Computed values

| crystal | symmetry | method | calculated band gap [eV] | experiment |
|---|---|---|---|---|
| tetragonal K2HgS2 | I4/mmm | HSE06 | 3.02 | - |
| orthorhombic CoMoTeO6 | P21212 | PBE | 0.78 | - |
| Li2AgAuO4 | P42/mnm | r2SCAN | 0.87 | - |
| LiAlSe2 | I-42d | HSEsol | 3.82 | LiAlSe2 (Pna21): band gap = 3.6 eV (powder, optical band gap) |
| orthorhombic GeO2 | Cmcm | HSE06 | 3.60 | GeO2 (rutile, P42/mnm): band gap = 4.68 eV (10 K, optical absorption) |
| hexagonal delafossite YCuO2 | - | DD-r2SCANH with spin-orbit coupling | 4.56 | YCuO2 (phase not stated): optical gap = 3.5 eV |
| orthorhombic HfCrB4 | Cmmm | PBE | 0.00 | - |
| monoclinic Ag2Te4IBr | C2 | HSE06 | 1.58 | - |
| tetragonal LiTl2AuF6 | I4/mmm | HSE06 | 2.89 | - |
| Cs5Cd2F9 | I4/mmm | HSE06 | 6.14 | - |
| RbMn2AlO6 | P2/m | r2SCAN+rVV10 | 2.14 | - |
| monoclinic TiSi2O6 | C2 | r2SCANh | 5.83 | - |
| CsCu2I3 | Cmcm | r2SCAN+rVV10 | 2.67 | - |
| monoclinic Li4Mo3O8 | Cm | r2SCAN | 1.28 | - |
| rhombohedral Cs2KCl | R-3m | PBE | 0.00 | - |
| orthorhombic CsAuSe | Cmcm | HSE06 | 2.60 | - |